Relaxed structures from a DFT study of Cr on Al's site in Y3Al5O12 (Ia-3d)

They can include metastable forms and reference structures, such as a clean host or a free molecule. Learned potentials proposed many of the starting structures, and made any amorphous part.

A periodic cell (Al19CrO48Y12, charge +3), relaxed in HSE06 with forces of up to 0.13 eV/Å left:
80
Lattice="6.0052 6.0052 -6.0052 6.0052 6.0052 6.0052 6.0052 -6.0052 -6.0052" pbc="T T T"
O 11.636 0.52 -10.309
Al 10.479 -0.031 -8.981
O 13.212 2.376 -8.651
O 9.385 1.215 -8.416
Al 12.006 2.986 -7.499
O 8.369 3.375 -7.228
O 7.792 -0.347 -6.615
O 6.527 -4.301 -6.38
O 11.404 1.785 -6.354
O 12.62 4.209 -6.376
Al 8.992 -1.492 -6.013
Al 6.006 0 -6.007
Y 9.012 1.495 -6.013
Al 9.038 4.474 -6.038
Y 14.908 4.465 -6.016
O 6.589 1.808 -5.65
O 7.711 5.633 -5.484
O 10.216 -0.369 -5.398
O 13.819 6.362 -5.425
O 8.383 -2.643 -4.806
O 14.4 2.625 -4.797
O 9.603 3.379 -4.794
Y 6.016 -2.895 -4.466
Al 6.038 2.974 -4.475
Y 12.006 3.006 -4.511
O 6.376 -0.607 -4.211
O 12.37 0.582 -4.199
O 11.664 5.398 -4.222
O 8.631 1.211 -3.618
O 15.385 4.784 -3.644
O 9.369 7.206 -3.631
O 4.794 2.41 -3.38
O 7.228 3.643 -3.376
O 13.222 8.393 -3.382
Y 10.471 -0.009 -3.109
Al 3.004 -3.002 -3.005
Y 4.51 0.006 -3.007
Al 7.498 0.007 -2.988
Al 3.004 3.003 -3.004
Al 9.009 3.003 -3.004
Al 10.52 5.999 -3.021
Y 13.507 6 -3.003
Y 7.548 6.014 -2.898
O 4.797 -2.388 -2.627
O 10.79 2.363 -2.633
O 13.225 3.596 -2.628
O 8.649 -1.201 -2.378
O 2.633 1.221 -2.364
O 9.387 4.796 -2.389
O 6.354 0.608 -1.787
O 5.649 5.424 -1.809
O 11.643 6.614 -1.797
Y 6.013 3.001 -1.498
Al 11.98 3.032 -1.533
Y 12.003 8.902 -1.543
O 8.416 2.627 -1.214
O 3.619 3.381 -1.212
O 9.635 8.649 -1.202
O 4.2 -0.357 -0.584
O 7.802 6.375 -0.61
O 10.306 0.371 -0.526
O 11.43 4.198 -0.359
Cr 0.002 0 -0.001
Al 6.007 0 -0.002
Y 3.11 1.541 0.007
Al 8.981 1.531 0.029
Y 9.007 4.51 0.005
Al 6.006 6.005 -0.001
Al 9.026 7.498 0.005
O 6.614 4.221 0.346
O 5.398 1.797 0.367
O 11.491 10.306 0.371
O 10.226 6.353 0.606
O 9.65 2.63 1.22
Al 6.013 3.02 1.49
O 8.633 4.791 2.408
O 4.806 3.629 2.641
Al 3.005 3.003 3.001
Al 7.539 6.037 2.973
O 6.382 5.483 4.298

A periodic cell (Al19CrO48Y12, charge +2, net moment 1 μB), relaxed in HSE06 with forces of up to 0.14 eV/Å left:
80
Lattice="6.0052 6.0052 -6.0052 6.0052 6.0052 6.0052 6.0052 -6.0052 -6.0052" pbc="T T T"
O 11.642 0.544 -10.275
Al 10.486 -0.026 -8.994
O 13.216 2.388 -8.642
O 9.382 1.212 -8.414
Al 12.006 2.993 -7.496
O 8.376 3.37 -7.227
O 7.794 -0.35 -6.611
O 6.548 -4.269 -6.371
O 11.405 1.788 -6.356
O 12.621 4.211 -6.368
Al 8.998 -1.491 -6.009
Al 6.006 0.001 -6.003
Y 9.009 1.504 -6.012
Al 9.022 4.482 -6.031
Y 14.94 4.481 -6.015
Cr 6.006 6.005 -6.004
O 6.593 1.804 -5.642
O 7.738 5.638 -5.463
O 10.216 -0.364 -5.394
O 13.814 6.369 -5.418
O 8.393 -2.637 -4.8
O 14.402 2.631 -4.796
O 9.601 3.379 -4.794
Y 6.017 -2.929 -4.476
Al 6.034 2.991 -4.479
Y 12.001 3.003 -4.503
O 6.371 -0.607 -4.21
O 12.374 0.587 -4.201
O 11.66 5.4 -4.217
O 8.636 1.209 -3.613
O 15.379 4.784 -3.634
O 9.373 7.209 -3.617
O 4.796 2.412 -3.376
O 7.229 3.637 -3.367
O 13.218 8.397 -3.373
Y 10.485 -0.01 -3.075
Al 3.003 -3.002 -3.001
Y 4.505 0.009 -3.001
Al 7.498 0.006 -2.991
Al 3.004 3.004 -3.002
Al 9.008 3.004 -3.001
Al 10.52 6.001 -3.012
Y 13.515 5.997 -3.003
Y 7.531 6.018 -2.928
O 4.798 -2.39 -2.628
O 10.789 2.371 -2.636
O 13.221 3.596 -2.628
O 8.645 -1.202 -2.385
O 2.638 1.223 -2.37
O 9.381 4.799 -2.39
O 6.358 0.608 -1.786
O 5.643 5.42 -1.802
O 11.647 6.614 -1.793
Y 6.015 3.004 -1.502
Al 11.984 3.016 -1.523
Y 12 8.936 -1.525
O 8.416 2.629 -1.209
O 3.614 3.376 -1.207
O 9.625 8.644 -1.202
O 4.203 -0.36 -0.585
O 7.801 6.37 -0.608
O 10.278 0.369 -0.54
O 11.425 4.203 -0.36
Al 6.006 0.001 0.001
Y 3.075 1.527 0.012
Al 8.995 1.526 0.028
Y 9.009 4.502 0.011
Al 6.006 6.006 0.001
Al 9.019 7.498 0.007
O 5.397 1.796 0.366
O 6.612 4.219 0.352
O 11.47 10.277 0.369
O 10.223 6.357 0.608
O 9.641 2.637 1.225
Al 6.011 3.014 1.493
O 8.634 4.796 2.412
O 4.802 3.619 2.64
Al 3.003 3.004 3.004
Al 7.531 6.033 2.991
O 6.374 5.465 4.273

A periodic cell (Al19CrO48Y12, charge +1, net moment 2 μB), relaxed in HSE06:
80
Lattice="6.0052 6.0052 -6.0052 6.0052 6.0052 6.0052 6.0052 -6.0052 -6.0052" pbc="T T T"
O 11.641 0.582 -10.252
Al 10.493 -0.013 -9.006
O 13.214 2.397 -8.655
O 9.376 1.215 -8.418
Al 12.005 3.002 -7.511
O 8.387 3.372 -7.23
O 7.793 -0.356 -6.621
O 6.607 -4.199 -6.374
O 11.404 1.793 -6.373
O 12.612 4.216 -6.378
Al 9.002 -1.491 -6.016
Al 12.008 0.005 -6.014
Y 9.003 1.505 -6.018
Al 9.016 4.494 -6.027
Y 14.977 4.489 -6.018
O 6.604 1.792 -5.647
O 10.216 -0.358 -5.405
O 7.773 5.642 -5.432
O 13.807 6.371 -5.419
O 8.404 -2.627 -4.8
O 14.403 2.637 -4.804
O 9.605 3.375 -4.803
Y 6.015 -2.949 -4.503
Al 6.013 2.991 -4.502
Y 12.003 3.007 -4.512
O 6.369 -0.603 -4.219
O 12.37 0.598 -4.216
O 11.649 5.406 -4.225
O 8.639 1.213 -3.616
O 15.375 4.792 -3.626
O 9.369 7.217 -3.623
O 4.792 2.404 -3.375
O 7.217 3.623 -3.379
O 13.218 8.405 -3.379
Y 10.491 -0.001 -3.053
Al 9.005 -2.998 -3.011
Y 4.502 0.01 -3.009
Al 7.5 0.006 -3.004
Al 9.005 3.007 -3.011
Al 15.01 3.007 -3.011
Y 7.52 6.015 -2.969
Al 10.511 6.008 -3.017
Y 13.51 6.004 -3.012
O 4.792 -2.39 -2.642
O 10.793 2.392 -2.643
O 13.218 3.61 -2.647
O 8.642 -1.203 -2.399
O 2.636 1.222 -2.397
O 9.372 4.801 -2.406
O 6.362 0.609 -1.797
O 5.64 5.415 -1.805
O 11.643 6.617 -1.803
Y 6.007 3.006 -1.511
Al 11.997 3.022 -1.52
Y 11.996 8.965 -1.517
O 8.406 2.639 -1.219
O 3.607 3.377 -1.218
O 9.607 8.641 -1.221
O 4.203 -0.357 -0.603
O 10.237 0.372 -0.589
O 7.795 6.372 -0.616
O 11.407 4.223 -0.375
Al 6.003 0.004 -0.008
Cr 12.007 0.004 -0.008
Y 3.033 1.524 -0.004
Al 8.995 1.521 0.006
Y 9.008 4.509 -0.004
Al 12.008 6.01 -0.008
Al 9.009 7.505 -0.006
O 5.399 1.798 0.356
O 6.607 4.221 0.35
O 11.403 10.214 0.353
O 10.217 6.37 0.599
O 9.623 2.643 1.208
Al 6.006 3.012 1.489
O 8.635 4.8 2.397
O 4.798 3.617 2.633
Al 9.005 3.007 2.994
Al 7.517 6.027 2.985
O 6.369 5.432 4.23

A periodic cell (Al19CrO48Y12, net moment 3 μB), relaxed in HSE06:
80
Lattice="6.0052 6.0052 -6.0052 6.0052 6.0052 6.0052 6.0052 -6.0052 -6.0052" pbc="T T T"
O 11.64 0.648 -10.178
Al 10.501 0.005 -8.993
O 13.223 2.409 -8.65
O 9.361 1.216 -8.402
Al 12.008 3.006 -7.517
O 8.405 3.377 -7.222
O 7.791 -0.368 -6.617
O 6.646 -4.161 -6.382
O 11.405 1.793 -6.385
O 12.61 4.216 -6.378
Al 9.004 -1.498 -6.013
Al 12.008 0.005 -6.013
Y 9 1.503 -6.016
Al 9.028 4.502 -6.013
Y 14.999 4.506 -6.019
O 6.615 1.787 -5.649
O 10.215 -0.36 -5.411
O 7.843 5.641 -5.37
O 13.79 6.375 -5.401
O 8.407 -2.631 -4.798
O 14.408 2.643 -4.801
O 9.62 3.362 -4.802
Y 6.008 -2.987 -4.51
Al 6.002 2.984 -4.506
Y 12.007 3.003 -4.513
O 6.367 -0.597 -4.22
O 12.372 0.617 -4.231
O 11.635 5.407 -4.225
O 8.641 1.217 -3.614
O 15.381 4.8 -3.61
O 9.372 7.225 -3.61
O 4.792 2.392 -3.366
O 7.212 3.607 -3.381
O 13.22 8.409 -3.376
Al 9.006 -2.998 -3.011
Y 4.502 0.006 -3.006
Al 7.506 0.004 -3.01
Y 10.503 -0.001 -3.022
Al 9.006 3.007 -3.011
Al 15.011 3.007 -3.011
Y 7.509 6.015 -2.999
Al 10.504 6.01 -3.012
Y 13.506 6.008 -3.015
O 13.219 3.622 -2.655
O 4.791 -2.396 -2.646
O 10.799 2.407 -2.64
O 8.638 -1.211 -2.412
O 2.629 1.214 -2.411
O 9.371 4.797 -2.408
O 6.375 0.607 -1.797
O 5.639 5.398 -1.791
O 11.642 6.612 -1.801
Y 6.005 3.012 -1.507
Al 12.009 3.03 -1.516
Y 12.003 9.001 -1.513
O 8.391 2.652 -1.219
O 3.603 3.372 -1.22
O 9.603 8.645 -1.224
O 10.168 0.373 -0.652
O 4.221 -0.361 -0.621
O 7.796 6.375 -0.61
O 11.395 4.227 -0.373
Al 6.003 0.004 -0.008
Cr 12.008 0.005 -0.008
Y 3.012 1.508 -0.002
Al 8.982 1.512 -0.009
Y 9.01 4.511 -0.007
Al 12.008 6.01 -0.008
Al 9.007 7.513 -0.009
O 5.4 1.798 0.356
O 6.606 4.221 0.364
O 11.365 10.175 0.361
O 10.219 6.382 0.596
O 9.605 2.637 1.201
Al 6.002 3.008 1.495
O 8.649 4.798 2.38
O 4.787 3.606 2.627
Al 9.005 3.007 2.994
Al 7.51 6.009 2.971
O 6.371 5.366 4.157

A periodic cell (Al19CrO48Y12, charge -1, net moment 4 μB), relaxed in HSE06 with forces of up to 0.17 eV/Å left:
80
Lattice="6.0052 6.0052 -6.0052 6.0052 6.0052 6.0052 6.0052 -6.0052 -6.0052" pbc="T T T"
O 11.635 0.782 -9.991
Al 10.5 0.026 -8.927
O 13.251 2.441 -8.624
O 9.328 1.215 -8.354
Al 12.011 3.008 -7.517
O 8.419 3.383 -7.211
O 7.789 -0.395 -6.611
O 6.743 -4.041 -6.378
O 11.403 1.784 -6.402
O 12.605 4.213 -6.369
Al 9.01 -1.512 -6.003
Al 6.007 0 -6.007
Y 8.993 1.497 -6.005
Al 9.04 4.503 -5.995
Y 15.034 4.5 -6.016
O 6.648 1.76 -5.641
O 10.217 -0.365 -5.406
O 13.791 6.366 -5.384
O 7.881 5.631 -5.32
O 8.427 -2.624 -4.774
O 14.418 2.643 -4.793
O 9.635 3.351 -4.795
Y 6.021 -3.007 -4.498
Al 5.988 2.941 -4.499
Y 12.01 2.993 -4.518
O 12.382 0.652 -4.259
O 6.375 -0.594 -4.21
O 11.624 5.407 -4.224
O 8.65 1.217 -3.603
O 15.403 4.808 -3.579
O 9.366 7.219 -3.6
O 7.204 3.586 -3.383
O 13.231 8.399 -3.374
O 4.795 2.359 -3.333
Al 3.004 -3.002 -3.004
Y 4.513 -0.001 -2.99
Al 7.522 -0.001 -3.002
Y 10.53 -0.024 -3.009
Al 3.004 3.003 -3.005
Al 9.009 3.003 -3.004
Y 7.487 6.03 -3
Al 10.496 6.007 -3.007
Y 13.509 6.007 -3.018
O 13.223 3.645 -2.677
O 4.787 -2.393 -2.633
O 10.815 2.421 -2.626
O 8.653 -1.213 -2.409
O 2.616 1.197 -2.43
O 9.368 4.789 -2.405
O 6.396 0.599 -1.784
O 5.636 5.353 -1.75
O 11.644 6.599 -1.799
Y 6.007 3.012 -1.493
Al 12.031 3.065 -1.51
Y 11.997 9.013 -1.509
O 8.383 2.656 -1.213
O 3.6 3.362 -1.215
O 9.591 8.629 -1.235
O 10.138 0.376 -0.689
O 4.227 -0.359 -0.624
O 7.802 6.369 -0.603
O 11.371 4.246 -0.368
Cr 0.001 0 -0.002
Al 6.007 0 -0.002
Y 2.984 1.506 0.006
Al 8.979 1.503 -0.013
Y 9.026 4.508 -0.003
Al 6.006 6.005 -0.002
Al 9.009 7.517 -0.006
O 5.413 1.793 0.362
O 6.615 4.221 0.392
O 11.276 10.047 0.37
O 10.23 6.399 0.602
O 9.599 2.624 1.202
Al 6.008 2.998 1.509
O 8.69 4.791 2.346
O 4.768 3.564 2.616
Al 7.518 5.98 2.918
Al 3.004 3.003 3.001
O 6.383 5.223 3.982

A periodic cell (Al19CrO48Y12, charge +3), relaxed in DD-RSH-CAM with forces of up to 0.17 eV/Å left:
80
Lattice="6.0052 6.0052 -6.0052 6.0052 6.0052 6.0052 6.0052 -6.0052 -6.0052" pbc="T T T"
O 11.652 0.479 -10.327
Al 10.478 -0.04 -8.989
O 13.209 2.392 -8.647
O 9.387 1.207 -8.442
Al 12.002 2.986 -7.495
O 8.38 3.367 -7.231
O 7.793 -0.343 -6.604
O 6.486 -4.319 -6.364
O 11.415 1.786 -6.35
O 12.606 4.207 -6.372
Al 8.992 -1.488 -6.017
Al 6.007 0.001 -6.007
Y 9.01 1.497 -6.018
Al 9.03 4.473 -6.047
Y 14.891 4.462 -6.027
O 6.569 1.813 -5.65
O 7.693 5.648 -5.526
O 10.214 -0.364 -5.412
O 13.824 6.363 -5.445
O 8.399 -2.639 -4.809
O 14.412 2.627 -4.801
O 9.578 3.381 -4.801
Y 6.026 -2.877 -4.463
Al 6.046 2.983 -4.474
Y 12 3.004 -4.509
O 6.371 -0.594 -4.209
O 12.37 0.562 -4.194
O 11.668 5.409 -4.221
O 8.633 1.206 -3.607
O 15.378 4.781 -3.632
O 9.372 7.203 -3.615
O 4.801 2.435 -3.382
O 7.231 3.632 -3.368
O 13.217 8.405 -3.38
Y 10.467 -0.019 -3.127
Al 3.004 -3.002 -3.005
Y 4.508 0.012 -3.005
Al 7.495 0.01 -2.988
Al 3.004 3.003 -3.004
Al 9.009 3.003 -3.004
Al 10.524 5.995 -3.021
Y 13.509 5.994 -3.005
Y 7.552 6.025 -2.879
O 4.801 -2.399 -2.628
O 10.788 2.374 -2.641
O 13.218 3.571 -2.626
O 8.645 -1.198 -2.395
O 2.64 1.224 -2.376
O 9.385 4.8 -2.401
O 6.35 0.597 -1.788
O 5.649 5.444 -1.814
O 11.647 6.6 -1.8
Y 6.019 3.003 -1.499
Al 11.972 3.023 -1.534
Y 11.992 8.885 -1.546
O 8.441 2.625 -1.207
O 3.607 3.379 -1.207
O 9.619 8.645 -1.2
O 4.194 -0.357 -0.564
O 7.804 6.37 -0.597
O 10.324 0.357 -0.484
O 11.449 4.193 -0.359
Cr 0.002 0 0
Al 6.007 0 -0.002
Y 3.128 1.545 0.018
Al 8.99 1.532 0.037
Y 9.008 4.508 0.011
Al 6.006 6.006 -0.001
Al 9.026 7.493 0.008
O 6.603 4.22 0.342
O 5.412 1.799 0.362
O 11.532 10.324 0.355
O 10.226 6.349 0.595
O 9.639 2.638 1.222
Al 6.017 3.02 1.486
O 8.631 4.798 2.433
O 4.809 3.613 2.638
Al 3.004 3.003 3.001
Al 7.539 6.045 2.982
O 6.365 5.525 4.318

A periodic cell (Al19CrO48Y12, charge +3), relaxed in DD-RSH-CAM:
80
Lattice="6.0052 6.0052 -6.0052 6.0052 6.0052 6.0052 6.0052 -6.0052 -6.0052" pbc="T T T"
O 11.573 0.299 -10.252
Al 8.984 -3.022 -8.979
Al 10.415 -0.108 -8.856
O 13.179 2.346 -8.683
O 9.386 1.205 -8.411
Al 11.997 2.968 -7.508
O 8.425 3.369 -7.232
O 7.786 -0.336 -6.6
O 11.412 1.775 -6.365
O 12.609 4.181 -6.369
O 6.478 -4.241 -6.286
Al 8.981 -1.491 -6.015
Y 8.997 1.516 -6.006
Y 14.865 4.402 -5.998
Al 9.07 4.481 -6.041
Al 12.016 5.99 -6.017
O 6.557 1.854 -5.656
O 7.824 5.649 -5.504
O 10.207 -0.367 -5.43
O 13.862 6.337 -5.442
O 8.402 -2.621 -4.79
O 14.4 2.612 -4.8
O 9.613 3.371 -4.791
Y 6.072 -2.754 -4.472
Al 6.006 3.031 -4.485
Y 11.983 2.983 -4.494
O 6.382 -0.543 -4.212
O 12.377 0.583 -4.23
O 11.677 5.414 -4.221
O 8.645 1.208 -3.608
O 15.332 4.756 -3.572
O 9.376 7.205 -3.605
O 4.791 2.443 -3.367
O 7.224 3.633 -3.377
O 13.235 8.41 -3.381
Y 10.477 -0.069 -3.184
Al 3.025 -2.992 -2.999
Y 4.511 0.041 -2.986
Al 7.514 0.023 -2.975
Al 9.003 3 -3.006
Al 10.528 6 -3.021
Y 13.493 6.002 -2.99
Al 9.007 8.99 -3
Y 7.576 5.984 -2.888
O 4.817 -2.383 -2.639
O 10.768 2.343 -2.586
O 13.192 3.552 -2.615
O 8.639 -1.216 -2.389
O 2.633 1.213 -2.384
O 9.403 4.79 -2.41
O 6.377 0.599 -1.777
O 5.657 5.396 -1.772
O 11.642 6.627 -1.805
Y 6.019 3.005 -1.495
Al 11.962 3.019 -1.497
Y 12.009 8.936 -1.548
O 8.391 2.668 -1.2
O 3.592 3.371 -1.194
O 9.591 8.639 -1.206
O 10.262 0.522 -0.7
O 4.243 -0.359 -0.585
O 7.811 6.359 -0.606
O 11.435 4.246 -0.369
Cr 0.15 -0.02 -0.139
Y 3.135 1.528 0.048
Al 8.916 1.59 0.048
Y 9.022 4.524 0.023
Al 6.015 6 0.001
Al 12 6.054 -0.015
Al 9.019 7.487 0.002
O 5.438 1.787 0.368
O 6.603 4.22 0.37
O 11.411 10.347 0.37
O 10.228 6.373 0.598
O 9.653 2.633 1.223
Al 6.021 3.01 1.494
O 8.668 4.803 2.397
O 4.796 3.587 2.629
Al 7.547 6.029 2.94
O 6.387 5.43 4.174

A periodic cell (Al19CrO48Y12, charge +2, net moment 1 μB), relaxed in DD-RSH-CAM:
80
Lattice="6.0052 6.0052 -6.0052 6.0052 6.0052 6.0052 6.0052 -6.0052 -6.0052" pbc="T T T"
O 11.655 0.517 -10.276
Al 10.489 -0.029 -8.997
O 13.213 2.4 -8.645
O 9.384 1.207 -8.434
Al 12.005 2.992 -7.497
O 8.392 3.367 -7.227
O 7.797 -0.348 -6.597
O 6.523 -4.27 -6.36
O 11.419 1.791 -6.352
O 12.604 4.209 -6.367
Al 8.998 -1.492 -6.009
Al 6.006 0.001 -6.004
Y 9.009 1.506 -6.013
Al 9.018 4.483 -6.034
Y 14.925 4.476 -6.014
O 6.576 1.807 -5.644
O 7.738 5.649 -5.489
O 10.214 -0.362 -5.41
O 13.816 6.367 -5.435
O 8.405 -2.639 -4.802
O 14.415 2.632 -4.798
O 9.581 3.38 -4.798
Y 6.016 -2.914 -4.474
Al 6.037 2.994 -4.481
Y 12.002 3.004 -4.499
O 6.369 -0.592 -4.207
O 12.372 0.57 -4.199
O 11.662 5.414 -4.214
O 8.637 1.207 -3.6
O 15.377 4.784 -3.617
O 9.37 7.208 -3.606
O 4.8 2.431 -3.377
O 7.229 3.62 -3.364
O 13.216 8.41 -3.373
Y 10.48 -0.009 -3.09
Al 3.003 -3.002 -3.001
Y 4.502 0.01 -3.002
Al 7.499 0.007 -2.99
Al 3.003 3.004 -3.001
Al 9.009 3.004 -3.001
Al 10.517 6.001 -3.012
Y 13.516 5.997 -3.002
Y 7.536 6.018 -2.911
O 4.801 -2.403 -2.63
O 10.789 2.388 -2.639
O 13.217 3.577 -2.626
O 8.646 -1.201 -2.397
O 2.641 1.224 -2.386
O 9.38 4.8 -2.402
O 6.355 0.594 -1.789
O 5.645 5.437 -1.804
O 11.648 6.599 -1.796
Y 6.015 3.003 -1.503
Al 11.981 3.013 -1.521
Y 12 8.919 -1.529
O 8.436 2.628 -1.204
O 3.602 3.376 -1.205
O 9.613 8.647 -1.201
O 4.2 -0.359 -0.568
O 7.804 6.369 -0.593
O 10.278 0.357 -0.514
O 11.441 4.201 -0.359
Cr 0.001 0 0.001
Al 6.006 0.001 0.002
Y 3.091 1.532 0.011
Al 8.999 1.523 0.031
Y 9.009 4.502 0.011
Al 6.006 6.006 0.001
Al 9.02 7.5 0.007
O 5.412 1.799 0.364
O 6.599 4.216 0.35
O 11.496 10.278 0.357
O 10.221 6.355 0.594
O 9.624 2.64 1.224
Al 6.012 3.015 1.495
O 8.633 4.799 2.432
O 4.804 3.608 2.642
Al 3.003 3.004 3.004
Al 7.529 6.036 2.994
O 6.363 5.491 4.274

A periodic cell (Al19CrO48Y12, charge +1, net moment 2 μB), relaxed in DD-RSH-CAM with forces of up to 0.17 eV/Å left:
80
Lattice="6.0052 6.0052 -6.0052 6.0052 6.0052 6.0052 6.0052 -6.0052 -6.0052" pbc="T T T"
O 11.644 0.563 -10.242
Al 10.49 -0.014 -9.004
O 13.213 2.409 -8.656
O 9.372 1.212 -8.434
Al 12.006 3.002 -7.512
O 8.405 3.368 -7.227
O 7.795 -0.355 -6.605
O 6.582 -4.2 -6.369
O 11.419 1.796 -6.371
O 12.6 4.216 -6.379
Al 9.002 -1.492 -6.015
Al 12.008 0.005 -6.014
Y 9.006 1.502 -6.017
Al 9.017 4.493 -6.028
Y 14.971 4.492 -6.017
O 6.588 1.794 -5.648
O 7.782 5.646 -5.45
O 10.215 -0.359 -5.419
O 13.808 6.371 -5.432
O 8.414 -2.63 -4.803
O 14.418 2.639 -4.807
O 9.59 3.372 -4.805
Y 6.014 -2.944 -4.499
Al 6.014 2.993 -4.501
Y 12.006 3.011 -4.516
O 6.369 -0.59 -4.218
O 12.371 0.585 -4.215
O 11.649 5.42 -4.223
O 8.64 1.21 -3.602
O 15.369 4.794 -3.609
O 9.365 7.215 -3.61
O 4.795 2.419 -3.374
O 7.215 3.606 -3.373
O 13.216 8.42 -3.378
Y 10.491 -0.003 -3.061
Al 9.005 -2.999 -3.011
Y 4.504 0.007 -3.011
Al 7.501 0.005 -3.004
Al 9.006 3.006 -3.011
Al 15.011 3.007 -3.011
Y 7.52 6.017 -2.961
Al 10.51 6.01 -3.018
Y 13.505 6.007 -3.011
O 4.795 -2.406 -2.644
O 10.796 2.408 -2.648
O 13.216 3.595 -2.648
O 8.645 -1.201 -2.412
O 2.642 1.22 -2.413
O 9.371 4.803 -2.42
O 6.361 0.593 -1.799
O 5.641 5.429 -1.807
O 11.641 6.604 -1.803
Y 6.006 3.003 -1.506
Al 11.997 3.022 -1.52
Y 11.997 8.959 -1.522
O 8.421 2.642 -1.217
O 3.593 3.375 -1.215
O 9.596 8.645 -1.219
O 4.203 -0.356 -0.589
O 10.23 0.369 -0.57
O 7.797 6.373 -0.603
O 11.422 4.22 -0.373
Al 6.003 0.005 -0.008
Cr 12.009 0.005 -0.007
Y 3.039 1.524 -0.004
Al 8.993 1.521 0.006
Y 9.004 4.512 -0.005
Al 12.008 6.01 -0.008
Al 9.008 7.507 -0.007
O 6.591 4.218 0.35
O 11.429 10.215 0.349
O 5.41 1.799 0.357
O 10.215 6.369 0.583
O 9.606 2.646 1.206
Al 6.004 3.011 1.49
O 8.638 4.802 2.412
O 4.797 3.604 2.634
Al 9.005 3.007 2.994
Al 7.52 6.028 2.983
O 6.367 5.451 4.221

A periodic cell (Al19CrO48Y12, net moment 3 μB), relaxed in DD-RSH-CAM:
80
Lattice="6.0052 6.0052 -6.0052 6.0052 6.0052 6.0052 6.0052 -6.0052 -6.0052" pbc="T T T"
O 11.642 0.633 -10.174
Al 10.502 0.007 -8.991
O 13.221 2.424 -8.652
O 9.358 1.214 -8.414
Al 12.008 3.006 -7.517
O 8.422 3.376 -7.219
O 7.793 -0.366 -6.603
O 6.631 -4.157 -6.38
O 11.419 1.795 -6.383
O 12.596 4.214 -6.375
Al 9.004 -1.498 -6.013
Al 12.008 0.005 -6.013
Y 8.999 1.504 -6.016
Al 9.03 4.503 -6.01
Y 14.997 4.505 -6.021
O 6.601 1.787 -5.651
O 10.212 -0.357 -5.425
O 7.847 5.643 -5.385
O 13.791 6.372 -5.415
O 8.423 -2.633 -4.8
O 14.423 2.645 -4.804
O 9.607 3.359 -4.804
Y 6.009 -2.984 -4.509
Al 6 2.982 -4.507
Y 12.006 3.002 -4.512
O 6.365 -0.583 -4.217
O 12.37 0.603 -4.23
O 11.638 5.421 -4.223
O 8.643 1.214 -3.6
O 15.38 4.804 -3.594
O 9.37 7.223 -3.594
O 4.794 2.405 -3.363
O 7.209 3.591 -3.38
O 13.217 8.424 -3.374
Al 9.006 -2.998 -3.011
Y 4.501 0.007 -3.005
Al 7.506 0.005 -3.01
Y 10.503 -0.003 -3.025
Al 9.006 3.007 -3.011
Al 15.011 3.007 -3.011
Y 7.509 6.016 -2.996
Al 10.505 6.01 -3.012
Y 13.508 6.007 -3.016
O 13.217 3.61 -2.658
O 4.794 -2.41 -2.649
O 10.802 2.423 -2.641
O 8.64 -1.209 -2.428
O 2.63 1.211 -2.427
O 9.368 4.8 -2.422
O 6.372 0.593 -1.799
O 5.641 5.412 -1.791
O 11.645 6.597 -1.804
Y 6.005 3.013 -1.508
Al 12.011 3.032 -1.515
Y 12.001 8.998 -1.514
O 8.403 2.654 -1.217
O 3.588 3.369 -1.218
O 9.588 8.647 -1.221
O 4.22 -0.359 -0.607
O 10.164 0.371 -0.636
O 7.799 6.372 -0.596
O 11.409 4.227 -0.371
Al 6.003 0.004 -0.008
Cr 12.008 0.005 -0.008
Y 3.014 1.509 -0.001
Al 8.98 1.511 -0.011
Y 9.011 4.511 -0.006
Al 12.008 6.01 -0.008
Al 9.007 7.513 -0.008
O 5.415 1.8 0.353
O 6.591 4.219 0.362
O 11.38 10.171 0.358
O 10.217 6.38 0.581
O 9.589 2.638 1.198
Al 6.003 3.008 1.495
O 8.652 4.8 2.392
O 4.79 3.59 2.629
Al 9.005 3.007 2.994
Al 7.509 6.007 2.969
O 6.369 5.381 4.153

A periodic cell (Al19CrO48Y12, charge -1, net moment 4 μB), relaxed in DD-RSH-CAM with forces of up to 0.12 eV/Å left:
80
Lattice="6.0052 6.0052 -6.0052 6.0052 6.0052 6.0052 6.0052 -6.0052 -6.0052" pbc="T T T"
O 11.639 0.769 -9.984
Al 10.499 0.027 -8.923
O 13.246 2.459 -8.631
O 9.324 1.211 -8.365
Al 12.011 3.007 -7.517
O 8.434 3.382 -7.207
O 7.791 -0.391 -6.594
O 6.725 -4.044 -6.379
O 11.42 1.787 -6.399
O 12.589 4.209 -6.365
Al 9.008 -1.511 -6.002
Al 6.007 0 -6.007
Y 8.988 1.499 -6.006
Al 9.046 4.502 -5.995
Y 15.033 4.504 -6.019
O 6.633 1.762 -5.643
O 10.211 -0.361 -5.419
O 13.791 6.363 -5.397
O 7.896 5.632 -5.329
O 8.443 -2.631 -4.779
O 14.435 2.65 -4.799
O 9.624 3.345 -4.798
Y 6.023 -3.007 -4.501
Al 5.987 2.939 -4.497
Y 12.008 2.991 -4.515
O 12.38 0.639 -4.26
O 6.371 -0.581 -4.205
O 11.627 5.423 -4.222
O 8.655 1.213 -3.588
O 15.399 4.813 -3.563
O 9.362 7.214 -3.582
O 7.2 3.571 -3.379
O 13.226 8.416 -3.368
O 4.797 2.372 -3.328
Al 3.004 -3.002 -3.004
Y 4.512 0.002 -2.988
Al 7.521 0 -3.002
Y 10.527 -0.027 -3.013
Al 3.004 3.003 -3.004
Al 9.009 3.003 -3.005
Y 7.49 6.032 -2.996
Al 10.498 6.006 -3.007
Y 13.508 6.004 -3.02
O 13.221 3.633 -2.68
O 4.792 -2.41 -2.641
O 10.818 2.434 -2.63
O 8.656 -1.209 -2.426
O 2.619 1.192 -2.446
O 9.364 4.793 -2.421
O 6.393 0.583 -1.787
O 11.648 6.587 -1.804
O 5.637 5.367 -1.749
Y 6.011 3.015 -1.495
Al 12.031 3.066 -1.512
Y 11.995 9.013 -1.508
O 8.395 2.661 -1.211
O 3.584 3.356 -1.21
O 9.576 8.636 -1.229
O 10.122 0.374 -0.68
O 4.228 -0.357 -0.612
O 7.807 6.367 -0.589
O 11.386 4.244 -0.365
Cr 0.001 0 -0.001
Al 6.007 0 -0.002
Y 2.986 1.502 0.01
Al 8.973 1.505 -0.014
Y 9.031 4.507 -0.003
Al 6.006 6.006 -0.002
Al 9.011 7.516 -0.006
O 5.43 1.797 0.356
O 6.599 4.219 0.391
O 11.293 10.05 0.37
O 10.227 6.396 0.586
O 9.584 2.625 1.199
Al 6.007 2.999 1.508
O 8.694 4.795 2.356
O 4.772 3.547 2.622
Al 7.518 5.978 2.914
Al 3.004 3.002 3.001
O 6.379 5.237 3.975
